DFT results

Compound  Symmetry  System  Functional  Remark  Result  experiment
cubic tungsten disilicide  Fm-3m  -  DFT (LDA)  -  atomic volume 16 Å3/atom  WSi2 (I4/mmm): volume = 13.48 Å³/atom (diffraction)
orthorhombic Pt₂GaSb  Pmn2₁  -  vdW-DF-cx  doubtful: it includes the strain energy of another functional's geometry  heat of formation -0.4 eV atom⁻¹  -
LaPd2As2  I4/mmm  -  DFT-PBE  -  atomic volume 20 Å3/atom  -
rhombohedral KHgAs₃O₆  R3  -  HSE06@PBE  -  calculated E_gap 2.7 eV  -
fluorite titanium dioxide  Fm-3m  -  DFT-PBE  -  heat of formation -2.7 eV atom⁻¹  TiO2 (phase not stated): formation enthalpy = -944.7 kJ/mol (298 K)
body-centered cubic titanium  -  -  MEAM (force field)  -  atomic volume 18 Å3/atom  volume = 17.68 Å³/atom (298 K, diffraction)
AlB2N3  Cm  +2.4% shear strain between [010] and [100]  HSE06@PBE  -  calculated E_gap 3.9 eV  -
orthorhombic Ge₃Si₇  Imm2  -  Tersoff (force field)  -  Debye temperature (elastic) 488.5 K  -
triclinic SnGeSb₄Te₈  P1  -  DFT-PBE  -  calculated E_gap 0.2 eV  -
rhombohedral FePt₂Ni₄  R-3m  (0001) biaxial strain, ε = -2.4%  DFT (LDA)  -  density of states N(E) averaged over approximately EF ± 0.2 eV 1.430 states/eV per atom; spin polarization P close to the Fermi level -69.53 %; largest local spin magnetic moment μ_spin 2.750 μB  -
orthorhombic B₈N₆PAs  Pmm2  under 4.5 GPa  PBE+D3(BJ)  -  calculated E_gap 0.0 eV  -
tetragonal Sc₂AsPO₈  I-4m2  (001) biaxial strain, ε = +1.5%  B3LYP  -  calculated min. direct gap 6.458 eV  -
orthorhombic Sr₂ZrHfO₆  Amm2  under 6 GPa  DFT-r2SCAN  -  effective mass of electrons 0.52 m₀  -
orthorhombic KLaTi₂O₆  Amm2  (001) biaxial strain, ε = +0.5%  DFT-PBEsol  -  atomic volume 12 Å3/atom  -
tetragonal Ba₃Zr₂SnO₉  P4/mmm  under 4 GPa  revPBE  -  hole effective mass mh* harmonically averaged over directions 1.221 m₀  -
γ-triphosphorus pentanitride  -  under 6 GPa  DFT-PBEsol  -  calculated E_gap 2.6 eV  P3N5 (amorphous): optical gap = 5.1 eV (film, approximate value)